Simulation summary

Calculations on the point defect Ge_Si (site 5 of 5) in Ti3Si5C8 (space group Cm) (1 of 10 replaced) with DFT-HSE06 yield a theoretical widest gap near the Fermi level of 2.091 eV and a theoretical gap between filled and empty levels of 2.091 eV.
Calculations on the point defect Co_Cu (site 2 of 3) in Ag3Cu3P2S8 (space group P1) (1 of 6 replaced) with GW (G₀W₀@r²SCAN) yield a theoretical widest gap near the Fermi level of 0.926 eV and a theoretical gap between filled and empty levels of 0.926 eV. Measurements on undoped Ag1.5Cu1.5PS4 (alloy, Pmn21) find a band gap of 2.37 eV (diffuse reflectance).
Calculations on Li2TaNbO6 (space group Pmm2) with HSE12s yield a theoretical widest gap near the Fermi level of 3.764 eV and a theoretical gap between filled and empty levels of 3.764 eV.
Calculations on CsGdMnSe3 (space group Cmcm) with DFT-HSE06 (remark: not the ground state) yield a theoretical widest gap near the Fermi level of 2.107 eV, a theoretical gap between filled and empty levels of 2.107 eV and a largest spin moment on one atom of 6.894 μB.